Ti3Te2 (I4/mmm) by r2SCAN+D3(BJ) -> a 3.502 angstrom, c 17.58 angstrom
CoGa₄Ir₃Y₂ (P4̄m2) by r2SCAN meta-GGA -> a 4.150 angstrom, c 10.15 angstrom
AsGa₄NP₂ (P3m1) by r2SCAN meta-GGA -> a 3.735 angstrom, c 12.28 angstrom, ρ 4.809 g/cm3, mean NN distance 2.217 angstrom, minimum atomic pair distance r_min 1.948 angstrom
orthorhombic LaO₄Ta, substitutional Ba on the La site, sublattice concentration 1/4 by r2SCAN meta-GGA -> a 3.964 angstrom, lattice parameter b 14.68 angstrom, c 5.754 angstrom, mean dopant–neighbour distance over the 9 closest atoms 2.810 angstrom, relative change in mean atomic volume 1.935 %
bcc Au, Co substitutional, sublattice concentration 1/32 by DFT (PBEsol) -> a 3.234 angstrom, mean dopant–neighbour distance over the 8 closest atoms 2.722 angstrom, relative change in mean atomic volume -0.927 %
4H-S₂Sn, substitutional B on the Sn site, sublattice concentration 1/8 by r2SCAN+rVV10 -> a 3.622 angstrom, c 12.08 angstrom, mean dopant–neighbour distance over the 6 closest atoms 2.707 angstrom, relative change in mean atomic volume -1.029 %
Ag₃Al₄Sr₂Zn (C222), substitutional Li on the Ag site (4-fold site), sublattice concentration 1/9 by r2SCAN meta-GGA -> a 6.345 angstrom, lattice parameter b 6.309 angstrom, c 10.87 angstrom, mean dopant–neighbour distance over the 4 closest atoms 2.692 angstrom, relative change in mean atomic volume 0.255 %
CCuNSe (Cmc2₁) by HSE06 hybrid DFT -> a 4.104 angstrom, lattice parameter b 7.113 angstrom, c 11.22 angstrom, ρ 3.419 g/cm3, mean NN distance 1.517 angstrom, mean nearest-neighbour (NN) separation for selenium 1.820 angstrom
ordered Cd₀.₂₅Hg₀.₇₅S₀.₂₅Te₀.₇₅ (R3m), substitutional Cu on the Cd site, sublattice concentration 1/4 by r2SCAN meta-GGA -> a 8.974 angstrom, c 11.03 angstrom, mean dopant–neighbour distance over the 4 closest atoms 2.514 angstrom, relative change in mean atomic volume -2.430 %
As₂LaMgNi₂ (C2/m), substitutional Cd on the Mg site, sublattice concentration 1/4 by r2SCAN meta-GGA -> a 7.152 angstrom, lattice parameter b 4.125 angstrom, c 7.131 angstrom, mean dopant–neighbour distance over the 12 closest atoms 2.791 angstrom, relative change in mean atomic volume 1.229 %
Ir₂O₆Sr (P3̄1m), substitutional Fe on the Ir site, sublattice concentration 1/6 by r2SCAN meta-GGA (remark: doubtful) -> a 5.221 angstrom, c 5.258 angstrom, mean dopant–neighbour distance over the 6 closest atoms 1.862 angstrom, relative change in mean atomic volume -2.069 %
AuMn₂S₄ (Fd3̄m), substitutional Cu on the Au site, sublattice concentration 1/4 by DFT (PBEsol) -> a 9.734 angstrom, mean dopant–neighbour distance over the 4 closest atoms 2.246 angstrom, relative change in mean atomic volume -1.809 %
F₆TaTl (R3̄m) by DFT (PBEsol) -> a 7.764 angstrom, c 7.822 angstrom, ρ 6.091 g/cm3, mean NN distance 2.034 angstrom, minimum atomic pair distance r_min 1.904 angstrom
ordered Mg₀.₁₂₅Cd₀.₃₇₅Zn₀.₅O (Pm), substitutional Hg on the Cd site (site 3 of 3), sublattice concentration 1/6 by r2SCAN meta-GGA -> a 5.901 angstrom, lattice parameter b 3.353 angstrom, c 10.85 angstrom, mean dopant–neighbour distance over the 4 closest atoms 2.227 angstrom, relative change in mean atomic volume 0.462 %
Cr3Si-type Nb₃Si, substitutional Co on the Nb site, sublattice concentration 1/24 by r2SCAN meta-GGA -> a 5.073 angstrom, mean dopant–neighbour distance over the 14 closest atoms 2.932 angstrom, relative change in mean atomic volume -1.489 %
GaIr₂Ti (P4/mmm), substitutional Hf on the Ti site, sublattice concentration 1/8 by r2SCAN meta-GGA -> a 4.095 angstrom, c 3.465 angstrom, mean dopant–neighbour distance over the 12 closest atoms 2.800 angstrom, relative change in mean atomic volume 1.099 %
ordered LiInS₀.₅Te₁.₅ (C2) by HSE06 hybrid DFT -> a 13.62 angstrom, lattice parameter b 6.352 angstrom, c 6.224 angstrom
HfS₃ (P2₁/m) by HSE06+D3 -> a 5.078 angstrom, lattice parameter b 3.579 angstrom, c 9.131 angstrom [experimental value: a = 5.114, b = 3.608, c = 8.974 Å (monoclinic ZrSe3-type, powder XRD, on the paper's own axes)]
Pd3Al (P4/mbm), Au substituting for Pd (site 1 of 3), 1 in 24 by DFT (PBEsol) -> a 5.413 angstrom, c 7.838 angstrom, mean dopant–neighbour distance over the 12 closest atoms 2.766 angstrom, relative change in mean atomic volume 0.520 %
AgCu₆Pt (P4/mmm) by r2SCAN meta-GGA -> a 3.711 angstrom, c 7.382 angstrom
ordered Mg₀.₅Zn₀.₅S₀.₇₅Te₀.₂₅ (Cm) by r2SCAN meta-GGA -> a 13.36 angstrom, lattice parameter b 4.022 angstrom, c 7.050 angstrom, lattice angle β of the conventional cell 100.4 °
AsCuO₄ (I4̄), substitutional Zn on the Cu site, sublattice concentration 1/4 by r2SCAN meta-GGA -> a 5.603 angstrom, c 5.070 angstrom, mean dopant–neighbour distance over the 4 closest atoms 1.899 angstrom, relative change in mean atomic volume 4.078 %
Pt₄Sn (Imma) by r2SCAN meta-GGA -> a 3.919 angstrom, lattice parameter b 5.587 angstrom, c 15.11 angstrom, ρ 18.05 g/cm3, mean NN distance 2.734 angstrom, minimum atomic pair distance r_min 2.681 angstrom
PRh₃Y (I4mm) by r2SCAN meta-GGA -> a 3.963 angstrom, c 10.40 angstrom
trirutile-type MgO₆Ta₂, substitutional Te on the Ta site, sublattice concentration 1/8 by DFT (PBEsol) -> a 4.730 angstrom, c 9.235 angstrom, mean dopant–neighbour distance over the 6 closest atoms 2.040 angstrom, relative change in mean atomic volume 0.646 %
ordered HfPtSe₁.₅Te₂.₅ (P1), substitutional vanadium on the Pt site (site 2 of 2), sublattice concentration 1/4 by r2SCAN+rVV10 -> a 3.864 angstrom, lattice parameter b 6.682 angstrom, c 12.89 angstrom, mean dopant–neighbour distance over the 6 closest atoms 2.650 angstrom, relative change in mean atomic volume 0.188 %
Ni₃Sn₂ (C2/m), substitutional Al on the Sn site (6-fold site), sublattice concentration 1/12 by r2SCAN meta-GGA -> a 9.007 angstrom, lattice parameter b 5.201 angstrom, c 7.127 angstrom, mean dopant–neighbour distance over the 6 closest atoms 2.530 angstrom, relative change in mean atomic volume -1.482 %
NiAs-type IrSn by r2SCAN meta-GGA -> a 3.988 angstrom, c 5.636 angstrom [experimental value: a = 3.98, c = 5.56 Å (NiAs type)]
Heusler HfPd₂Sn (Fm3̄m) by r2SCAN meta-GGA -> a 6.560 angstrom, ρ 12.00 g/cm3, mean NN distance 2.840 angstrom, average bond length from Pd to its 8 closest atoms 2.840 angstrom [experimental value: a = 6.527 Å (cubic MnCu2Al-type full Heusler, 300 K, powder XRD)]
Pd₄Pt₆Si₅ (C2) by r2SCAN meta-GGA -> a 5.585 angstrom, lattice parameter b 29.59 angstrom, c 3.948 angstrom
Cl₃FeK (C2/m) by DFT (PBEsol) -> a 11.96 angstrom, lattice parameter b 8.940 angstrom, c 4.959 angstrom, ρ 2.525 g/cm3, mean NN distance 2.438 angstrom, lattice angle β of the conventional cell 92.40 °
AlPt₃ (P4/mbm), substitutional Bi on the Al site, sublattice concentration 1/8 by r2SCAN meta-GGA -> a 5.536 angstrom, c 7.878 angstrom, mean dopant–neighbour distance over the 10 closest atoms 2.843 angstrom, relative change in mean atomic volume 2.327 %